Calculated properties

Compound & Symmetry & Case & Method & Remark & Result & measured \\
\hline
CrF3 & R-3c & - & r2SCAN & doubtful & effective mass of electrons 1.89 m0 & - \\
monoclinic Gd$_2$Co$_2$NiSi$_5$ & C2/c & - & PBE+U & - & net magnetization 0.00 μB/atom & - \\
Zn$_3$CdBr$_8$ & - & two-dimensional crystal & revTPSS & - & ionisation energy 7.16 eV & - \\
hexagonal HfMoN$_2$ & P$\bar{6}$m2 & - & PBEsol & - & enthalpy of formation -1.06 eV atom⁻¹ & - \\
tetragonal Sr$_2$PbTiO$_6$ & P4/mmm & - & TPSS & - & atomic volume 13.9 Å³ per atom & - \\
tetragonal Na$_2$Au & I4/mcm & - & PBE & - & a-axis lattice constant 7.374 angstrom; lattice constant c 5.670 angstrom; D$_{calc}$ 5.235 g/cm^3; average distance from each atom to its closest neighbor 2.996 angstrom & a = 7.417, c = 5.522 Å (CuAl2 type) \\
monoclinic InAlSb$_2$ & Cm & +1.5% biaxial strain parallel to (010), zero out-of-plane strain & PBEsol & - & total energy per atom referenced to zero strain 4.933 meV/atom; average in-plane stress (tensile positive) 1.613 GPa & - \\
InGaTe$_2$ & - & two-dimensional crystal & GLLB-SC & doubtful & effective mass of electrons 0.14 m0 & - \\
Al8As7Sb & Pm & -1% biaxial strain in the (001) plane & PBEsol & - & total energy per atom referenced to zero strain 1.845 meV/atom; average in-plane stress (tensile positive) -1.223 GPa & - \\
rhombohedral GaAl$_3$O$_6$ & R3 & - & r2SCAN & - & lowest zone-center optical phonon frequency (negative if imaginary) 221.6 1/cm & - \\
In3Sn2 & Fmmm & - & SevenNet-0 (machine-learned potential) & doubtful: it relaxed to a cell whose proportions differ from the given one's by over 8% & enthalpy of formation 0.00 eV atom⁻¹ & - \\
tetragonal HfV$_3$O$_8$ & P$\bar{4}$m2 & - & PW91 & - & calculated bandgap energy 0.00 eV & - \\
tetragonal ZrSnSe$_4$ & P$\bar{4}$m2 & external pressure of 3 GPa & PBE & - & average DOS within approximately ±0.2 eV of the Fermi level 0.197 states/eV per atom & - \\
tetragonal GeO$_2$ & - & -1.5% strain applied along the [001] axis & PBE+D3(BJ) & - & calculated bandgap energy 1.32 eV & unstrained GeO2 (rutile, P42/mnm): band gap = 4.68 eV (10 K, optical absorption) \\
AlBN2 & P3m1 & -2% biaxial strain in the (0001) plane & HSE06@PBE & - & calculated bandgap energy 5.24 eV & - \\
PbAs2O6 & P-31m & - & RPBE & without LO-TO splitting & highest Γ-point phonon frequency 663 1/cm & - \\
rhombohedral AgAlTe$_2$ & R3m & - & PBE & - & a-axis lattice constant 4.513 angstrom; lattice constant c 21.83 angstrom; D$_{calc}$ 5.046 g/cm^3; average distance from each atom to its closest neighbor 2.657 angstrom & - \\
Cs2CrCl4 & I4/mmm & +1% biaxial strain in the (001) plane & PBE & - & net magnetization 0.57 μB/atom & - \\
Sc2Ge2Te5 & P-3m1 & -3.6% uniaxial strain along [0001] & GLLB-SC & - & calculated direct band gap 0.948 eV & - \\
orthorhombic TlInZr$_2$O$_6$ & Amm2 & - & PBEsol & - & D$_{calc}$ 4.984 g/cm^3; average distance from each atom to its closest neighbor 2.041 angstrom; a-axis lattice constant 7.212 angstrom; cell parameter along the b axis 6.102 angstrom; lattice constant c 9.050 angstrom; mean bond length between the In site and its 5 nearest neighbours 2.115 angstrom & - \\
tetragonal Sr$_2$SnTiO$_6$ & I4/m & - & PBEsol & - & static k value 30.8 & - \\
orthorhombic KLaZr$_2$O$_6$ & Amm2 & - & HSE06@PBE & - & calculated direct band gap 5.489 eV & - \\
tetragonal Pb$_2$ZnCl$_6$ & I4/mmm & - & PBE & - & lowest zone-center optical phonon frequency (negative if imaginary) -70.18 1/cm & - \\
rhombohedral Co$_3$PdFe$_3$ & R3 & - & PBEsol & - & atomic volume 11.5 Å³ per atom & - \\